Y-Pd-Al compound YPd2Al (P6_3/mmc, No. 194), at 3 gigapascals / r2SCAN meta-GGA / average volume per atom: 18.2 Å^3/atom
SrMgS2O8 (P-3m1, No. 164) / DFT-LDA / average volume per atom: 12.6 Å^3/atom
Sr4Br3Cl5 (Pm, No. 6) / r2SCAN meta-GGA / average volume per atom: 32.2 Å^3/atom
silver vanadium telluride Ag3VTe4 (P-43m, No. 215) / GGA-PBEsol / average volume per atom: 30.9 Å^3/atom
BaAl2Se2Te2 (Cccm, No. 66) / r2SCAN+D3(BJ)-ATM / average volume per atom: 32.3 Å^3/atom
sodium beryllium antimonide NaBeSb (P6_3/mmc, No. 194) / GGA-PBEsol / average volume per atom: 22.6 Å^3/atom; vs observed: volume 23.10 Å³/atom (diffraction)
ScPO3 (R3m, No. 160) / GGA-PBEsol / average volume per atom: 14.0 Å^3/atom
YZrB4 (P6/mmm), 1 + 1 superlattice / r2SCAN meta-GGA / average volume per atom: 11.1 Å^3/atom
indium gold antimonide InAu2Sb (Pm, No. 6), under uniaxial strain of +1.5% in the [010] direction / HSEsol+SOC (remark: doubtful: it relaxed to a cell whose proportions differ from the given one's by over 8%) / average volume per atom: 21.0 Å^3/atom
cobalt palladium copper nitride CoPdCu2N (P4/mmm, No. 123), (001)-plane biaxial strain: -4.5% / r2SCAN meta-GGA / average volume per atom: 10.8 Å^3/atom
RbKTl2Cu4Te4 (C2/m, No. 12) / r2SCAN meta-GGA / average volume per atom: 28.9 Å^3/atom
Al2B3N5 (Imm2, No. 44), (001)-plane biaxial strain: -1% / PET-OMAD-S+D3(BJ) (machine-learned potential) / average volume per atom: 7.4 Å^3/atom